Simulation summary

r²SCAN predicts that Sc2AlN3 (Immm) (under 10 GPa) has an average volume per atom of 10.1 Å³/atom.
r²SCAN predicts that Sc2HfN3 (I4/mmm) has an average volume per atom of 11.4 Å³/atom.
r²SCAN predicts that CdSc2O (R3m) has an average volume per atom of 16.7 Å³/atom.
PBEsol predicts that Ca3Zn2Ga (P4/mmm) (-0.5% biaxial strain in the (100) plane) has an average volume per atom of 23.4 Å³/atom.
MACE-MPA-0+D3(BJ) (machine-learned potential) gives CaLa2ZrO6 (R3) an average volume per atom of 15.1 Å³/atom.
MEAM (force field) predicts that CsCl-type CoFe ((110) plane strained biaxially by +2.4%) has an average volume per atom of 12.1 Å³/atom. In experiments on unstrained CoFe (Pm-3m), the volume is 11.66 Å³/atom (diffraction).
BEEF-vdW gives Bi2O2Te (I4/mmm) an average volume per atom of 21.3 Å³/atom.
PBEsol+D3(BJ) gives InAl3As4 (Pmm2) an average volume per atom of 23.7 Å³/atom.
LDA gives ScZn2BiO6 (R3) an average volume per atom of 11.4 Å³/atom.
BEEF-vdW predicts that TaNb2V2 (Cm) has an average volume per atom of 16.4 Å³/atom.
HSE12 predicts that Sc4C2SSe (P-6m2) has an average volume per atom of 15.7 Å³/atom.
HSE06 gives Ag2HgSiSeTe3 (Cm) an average volume per atom of 30.3 Å³/atom.
PBEsol+D4 predicts that wurtzite GaP (under 1 GPa) has an average volume per atom of 19.5 Å³/atom. Measurements on GaP (F-43m) at ambient pressure find a volume of 20.24 Å³/atom (diffraction).
vdW-DF2 predicts that CuF3 (R-3c) ((10-10) plane strained biaxially by +2.4%) has an average volume per atom of 12.8 Å³/atom.
PBEsol predicts that LaAgPt2Zn2 (Cccm) has an average volume per atom of 18.0 Å³/atom.
HSE06 predicts that Cu3As2O8 (P-1) (remark: not the ground state) has an average volume per atom of 12.3 Å³/atom. In the lab, Cu3As2O8 (P21/c) shows a volume of 11.89 Å³/atom (diffraction).